Simulation summary

| formula | symmetry | case | experiment | method | calculated smallest direct gap [eV] |
|---|---|---|---|---|---|
| GeSi2N4 | Pm | -3% uniaxial strain along [100] | - | HSE06@PBE | 5.371 |
| Ga4PAs3 | Amm2 | +2.4% uniaxial strain along [100] | Ga4PAs3 (alloy, F-43m): band gap 1.72 eV (film, photoluminescence) | PBE+D3 | 0.407 |